{"formula": "C17H22B10", "sg": "No. 2", "xc": "optPBE-vdW", "V/N [Å³ per atom]": 9.3, "experiment": "volume 9.63 Å³/atom (293 K, diffraction)"}
{"formula": "LiVTe2", "sg": "No. 156", "xc": "SevenNet-l3i5 (machine-learned potential)", "V/N [Å³ per atom]": 23.8}
{"formula": "RePt6Zn", "sg": "P4/mmm", "xc": "SevenNet-0 (machine-learned potential)", "V/N [Å³ per atom]": 15.3}
{"formula": "YScSe", "sg": "No. 129", "xc": "SG4", "V/N [Å³ per atom]": 21.1}